1. NiRhAl in P3m1: r2SCAN wavenumber of the lowest-lying optical phonon at the Brillouin zone centre (negative if imaginary) 102.2 cm^-1, ρ$_{ph}$(300 K) in the ab plane 7.798 μΩ-cm, c-axis electron-phonon resistivity at 300 K 17.41 μΩ-cm, electron-phonon coupling parameter 0.220, mean free path of electrons at 300 K 10.38 nm
2. KO3Br in R3m, +1.2% biaxial strain in the (0001) plane: r2SCAN lattice parameter a 6.027 Å, mass per unit volume 3.272 g/cc, ⟨d$_{NN}$⟩ 1.919 Å, shortest K–neighbor distance in the first coordination shell 2.899 Å, longest K bond length in the first coordination shell 3.072 Å, out-of-plane strain normal to (0001) -1.383 % [experimental value: unstrained KO3Br (R3m): a = 6.011, c = 8.152 Å, density 3270 kg/m³ (291 K)]
3. ordered K$_{0.5}$Li$_{0.5}$I in P4/mmm: PBE+D3(BJ) calculated band-gap energy 3.49 eV
4. CsK$_2$Bi in Fm$\bar{3}$m: PET-MAD-S 1.6+D3(BJ) (machine-learned potential) E$_{form}$ -0.57 eV atom⁻¹
5. zinc silicon nitride (ZnSiN$_2$) in R3m: SevenNet-l3i5+D3(BJ) (machine-learned potential) G$_{VRH}$ 85.57 GPa, Hill-averaged Young's modulus 224.2 GPa, c$_{11}$ 337.8 GPa, c$_{12}$ 133.9 GPa, c$_{13}$ 110.2 GPa, c$_{33}$ 386.2 GPa
6. zinc-blende BP in F-43m: GW (G0W0 from PBE) calculated band-gap energy 1.94 eV [experimental value: band gap 2.0 eV (adamantine, 300 K)]
7. Al$_4$PN$_3$ in P$\bar{4}$3m: LDA ΔE$_{mix}$ vs. F$\bar{4}$3m AlP and F$\bar{4}$3m AlN 284.0 meV per atom
8. TaVMoP$_3$ in P$\bar{6}$: PET-OMAD-S (machine-learned potential) volume 14.1 Å³ per atom
9. B1 cadmium(II) oxide, 2 GPa: r2SCAN volume 13.0 Å³ per atom [experimental value: CdO (Fm-3m) at ambient pressure: volume 12.95 Å³/atom (diffraction)]
10. LaPS$_4$ in I$\bar{4}$: PET-OMat-S+D3(BJ) (machine-learned potential) (remark: doubtful: the cell is unstable against strain in DFT) c$_{11}$ 57.64 GPa, c$_{12}$ 97.73 GPa, c$_{13}$ 31.24 GPa, c$_{33}$ 41.25 GPa, c$_{44}$ 20.84 GPa
11. ordered LiBr$_{0.5}$Cl$_{0.5}$ in P4/mmm: PBEsol mass per unit volume 2.967 g/cc, ⟨d$_{NN}$⟩ 2.621 Å, average distance between Cl and its 6 nearest neighbours 2.625 Å, average distance between Br and its 6 nearest neighbours 2.625 Å
12. TiCl2 in Fm-3m: PW91 largest atomic spin magnetic moment 1.462 μB